{"compound": "corundum-type indium sulfide", "system": "under biaxial strain of -3% in the (11-20) plane, other dimensions fixed", "experiment": "unstrained In2S3 (beta, I41/amd): highest zone-centre phonon = 368 cm⁻¹ (300 K, Raman)", "method": "MACE-MPA-0 (machine-learned potential)", "remark": "without LO-TO splitting", "highest zone-center phonon [cm⁻¹]": 354}
{"compound": "Ge3SeTe2", "space_group": "P3m1, #156", "method": "DFT-HSE06", "theoretical band gap [eV]": 0.77}
{"compound": "Cd4SSeTe2", "space_group": "I-42m", "method": "DFT-HSE06", "theoretical smallest direct gap [eV]": 1.348, "hole mass (harmonic mean over directions) [m_e]": 0.263}
{"compound": "Si7C", "space_group": "Pmm2, #25", "system": "[100] axis strained uniaxially by -1.6%", "method": "DFT-r2SCAN", "theoretical band gap [eV]": 0.00}
{"compound": "LaZn2Al2", "space_group": "I4/mmm, #139", "experiment": "volume = 20.29 Å³/atom (diffraction)", "method": "PET-OMat-S (machine-learned potential)", "volume [Å³ per atom]": 20.1}
{"compound": "lithium peroxide", "space_group": "C2/m, #12", "experiment": "LiO (P63/mmc): optical gap = 3.0 eV (powder, 295 K, UV/Vis diffuse reflectance)", "method": "DFT-HSE06", "theoretical smallest direct gap [eV]": 5.151}
{"compound": "TiSn3S5Se3", "space_group": "R3m, #160", "method": "optB88-vdW", "remark": "doubtful: the gap is so narrow that the bands may be inverted", "hole mass (harmonic mean over directions) [m_e]": 0.557}
{"compound": "MgInAlSe3S", "space_group": "P1, #1", "method": "DFT-PBEsol", "transverse speed of sound in a polycrystal [km/s]": 2.009, "elastic Debye temperature [K]": 225.4}
{"compound": "Pd9InSb2", "space_group": "P-3m1, #164", "system": "shear strain of +6.75% between the [0001] and [1-100] directions", "method": "DFT-HSE06", "density of states within about 0.4 eV of the Fermi level [states/eV per atom]": 0.263, "energy relative to the unstrained cell [meV/atom]": 10.37, "shear stress [GPa]": 2.837}
{"compound": "CoIrPt8", "space_group": "P4/m, #83", "method": "HSEsol", "magnetic moment [μB per atom]": 0.51}
{"compound": "Ga4Al2AsP5", "space_group": "Cm, #8", "method": "DFT-PBEsol", "remark": "doubtful", "electron effective mass [electron masses]": 0.33}
{"compound": "InAl3P2Sb2", "space_group": "Cmm2, #35", "method": "DFT-PBEsol", "hole mass (harmonic mean over directions) [m_e]": 0.324, "shear modulus (Hill average) [GPa]": 32.36, "Young's modulus (Hill average) [GPa]": 83.09, "Poisson's ratio (Hill average)": 0.284, "Vickers hardness (empirical estimate) [GPa]": 4.887, "longitudinal speed of sound in a polycrystal [km/s]": 5.137}